Calculated properties

1. AuSe2NbO7 (Cmcm): MACE-MPA-0+D3(BJ) (machine-learned potential) (remark: without LO-TO splitting) top zone-centre optical mode 828 cm⁻¹
2. Ga4TeSeS2 (P3m1): DFT-LDA (remark: without LO-TO splitting) top zone-centre optical mode 339 cm⁻¹
3. BiScO3 (P4mm), at p = 8 GPa: DFT (PBEsol) (remark: without LO-TO splitting) top zone-centre optical mode 678 cm⁻¹
4. AgCuNiAl (F-43m): PET-OMat-S (machine-learned potential) (remark: without LO-TO splitting) top zone-centre optical mode 266 cm⁻¹
5. IrCu (P-1): PET-OMAD-S (machine-learned potential) (remark: without LO-TO splitting) top zone-centre optical mode 322 cm⁻¹
6. Pb3Ge2Se5 (R-3m): PET-OMat-S (machine-learned potential) (remark: without LO-TO splitting) top zone-centre optical mode 166 cm⁻¹
7. tetragonal perovskite BaTiO3, under biaxial strain of +0.75% in the (001) plane: DFT (PBE) (remark: without LO-TO splitting) top zone-centre optical mode 556 cm⁻¹ [experimental value: unstrained BaTiO3 (P4mm): highest zone-centre phonon = 519 cm⁻¹ (polycrystal, Raman)]
8. TaW (Cmmm): r2SCAN meta-GGA (remark: without LO-TO splitting) top zone-centre optical mode 194 cm⁻¹
9. MoRu2Al (Fm-3m), at 9 GPa: DFT (PBEsol) (remark: without LO-TO splitting) top zone-centre optical mode 338 cm⁻¹
10. KLaHf2O6 (Amm2): SevenNet-l3i5 (machine-learned potential) (remark: without LO-TO splitting) top zone-centre optical mode 741 cm⁻¹
11. Al4TeSe2S (P3m1), +0.75% shear strain between [1-100] and [0001]: PET-OMAD-S+D3(BJ) (machine-learned potential) (remark: without LO-TO splitting) top zone-centre optical mode 457 cm⁻¹
12. Ca2HfSnO6 (Amm2): DFT (PBEsol) (remark: without LO-TO splitting) top zone-centre optical mode 817 cm⁻¹